Computed values

HSE06+BSE predicts that monoclinic C₂CsN₂Rb in Pc (m/n superlattice, m = 2, n = 2) has a median optical transition energy of 9.779 eV.

PBEsol+DMFT predicts that hexagonal Cr₃N in P6₃22 has a max. long-lived d moment (PM state) of 0.365 μ_B, a largest equal-time local magnetic moment of any d shell of 2.047 μ_B and a quasi-particle mass in units of the bare band mass of 1.462.

r2SCAN predicts that rhombohedral CoHf₂IrNi₂Si₆ in R3m (m/n superlattice, m = 2, n = 2) has a N(E) within ~0.4 eV of EF of 0.307 states/eV per atom.

HSE06 gives TaSbRh6 in P4/mmm (2 + 2 superlattice) a formation energy of -0.65 eV/atom.

PBEsol gives cubic CdCoInNi in F4̄3m (remark: not the ground state) a calculated band-gap energy of 0.00 eV.

r²SCAN-L predicts that orthorhombic AgLiMgY in Pmm2 (m/n superlattice, m = 2, n = 2) (remark: doubtful: the cells may differ in a second way, such as a distortion that only some of them made, so their differences needn't come from the stated change) has a N(E) within ~0.4 eV of EF of 0.763 states/eV per atom.

HSEsol gives tetragonal GePtSn₂Sr in I4mm a volume of 23.4 Å3/atom.

PBEsol gives ZnHg2TeSe2 in Cmc21 a volume of 28.4 Å3/atom.

r²SCAN+D3(BJ)-ATM gives hexagonal GaTiZn in P6₃/mmc a N(E) within ~0.4 eV of EF of 0.409 states/eV per atom.

r2SCAN gives monoclinic AuPb₂PdY₄ in Pm (m/n superlattice, m = 1, n = 1) a formation energy of -0.85 eV/atom.

PBEsol gives tetragonal RuTa in P4/nmm a N(E) within ~0.4 eV of EF of 0.878 states/eV per atom.

r2SCAN predicts that tetragonal Al₈CoFe₂Mn in P4/mmm (m/n superlattice, m = 1, n = 1) (remark: doubtful) has a volume of 12.9 Å3/atom.

r2SCAN predicts that tetragonal Ge₂Ni₂Y in P4/nmm has a volume of 15.7 Å3/atom.

PBEsol gives Cr4In in I4/m (remark: not the ground state; doubtful) a N(E) within ~0.4 eV of EF of 0.821 states/eV per atom.

rSCAN predicts that orthorhombic Ba₂NbO₆Ta in Pmma (m/n superlattice, m = 2, n = 2) (remark: doubtful: it includes the strain energy of another functional's geometry) has a formation energy of -3.19 eV/atom.

PET-OMAD-S (machine-learned potential) predicts that Zr6CdIn in Pm-3 (1 + 1 superlattice) has a formation energy of -0.18 eV/atom.

EAM (force field) predicts that tetragonal Fe₃NiPt₄ in I4/mmm has a compression modulus of 212 GPa.

PBEsol+DMFT predicts that B2 MoW (m/n superlattice, m = 1, n = 1) has a max. long-lived d moment (PM state) of 0.035 μ_B and a largest equal-time local magnetic moment of any d shell of 1.713 μ_B.

HSEsol gives PdTe2 in P-3m1 a N(E) within ~0.4 eV of EF of 0.408 states/eV per atom.

r²SCAN-L predicts that RhAuCd2In2 in P4mm (1 + 1 superlattice) has a formation energy of -0.21 eV/atom.

TASK predicts that a sheet of HNbS₂ (bilayer, 180° twist, S on top of S) has a VBM depth below vacuum of 6.73 eV.

HSE06 predicts that Y2CdAg in Fm-3m (remark: doubtful: it includes the strain energy of another functional's geometry) has a formation energy of -0.37 eV/atom.

PBEsol gives tetragonal CaF₄Sr in P4/mmm (m/n superlattice, m = 1, n = 1) a calculated band-gap energy of 6.90 eV.

LDA gives zinc-blende HgSe in F4̄3m a modulus of rigidity (Hill average) of 14.86 GPa, a polycrystalline Young's modulus (Hill) of 41.06 GPa, an elastic stiffness coefficient c11 of 67.84 GPa, an elastic stiffness coefficient c12 of 52.42 GPa, an elastic stiffness coefficient c44 of 23.03 GPa and a Poisson's ratio (Voigt–Reuss–Hill average) of 0.381. In experiments on it, the shear modulus is 14.8 GPa (isotropic average of measured elastic constants), the C11 is 61 GPa (cubic), the C12 is 46.4 GPa (ultrasonic), the C44 is 22 GPa (cubic) and the Poisson's ratio is 0.361 (isotropic average of measured elastic constants).